formula & symmetry & system & functional & V/N [Å^3/atom] & observed \\
\hline
Ag2Cu3NiSn2 & Amm2 & -1% biaxial strain in the (001) plane & CHGNet 0.3.0 (machine-learned potential) & 16.1 & - \\
SnSi$_{4}$C$_{5}$ & P3m1, No. 156 & under an applied pressure of 6 GPa & DFT (PBE) & 11.3 & - \\
Co$_{4}$MoTi & R$\bar{3}$m, No. 166 & - & DFT (PBEsol) & 11.7 & - \\
Sn$_{2}$Cd$_{2}$S$_{2}$TeSe & Pmm2, No. 25 & - & MACE-MPA-0 (machine-learned potential) & 25.9 & - \\
MnCuMg$_{14}$O$_{16}$ & P4/mmm, No. 123 & -0.8% (001) biaxial strain & DFT (PBEsol) & 9.3 & - \\
Zr4C3N & Pm-3m & - & PET-MAD-S 1.6 (machine-learned potential) & 12.9 & - \\
ZnMgO$_{2}$ & Pmn2$_{1}$, No. 31 & +0.5% (001) biaxial strain & PBE+D3(BJ) & 12.7 & - \\
CLYC (YLiCs$_{2}$Cl$_{6}$) & - & - & DFT (PBE) & 29.9 & volume 28.82 Å³/atom (diffraction) \\
TiGeO$_{4}$ & Cmmm, No. 65 & +1% (010) biaxial strain & DFT (PBEsol) & 10.1 & - \\
GeSiO4 & P-421m & at 2.5 GPa & DFT (r2SCAN) & 8.5 & - \\
Ni$_{3}$Pd$_{3}$GeSi$_{2}$ & P$\bar{6}$, No. 174 & - & WC & 12.7 & - \\
wurtzite CdSe & - & uniaxial strain ∥ [0001]: -1% & PET-OMat-S+D3(BJ) (machine-learned potential) & 28.6 & unstrained CdSe (P63mc): volume 28.05 Å³/atom (diffraction) \\
Hg$_{2}$SnCdSe$_{4}$ & Pmmm, No. 47 & - & DFT (r2SCAN) & 24.3 & - \\
Ni$_{3}$HfSi$_{2}$Ge$_{2}$ & Pm, No. 6 & under an applied pressure of 3 GPa & DFT (PBEsol) & 14.0 & - \\
AlGa$_{3}$O$_{6}$ & R32, No. 155 & ordered R32 structure with 50% unlike-atom pairs & DFT (PBE) & 9.8 & - \\
Bi4PO4I & C2/m & - & MACE-MPA-0 (machine-learned potential) & 21.4 & - \\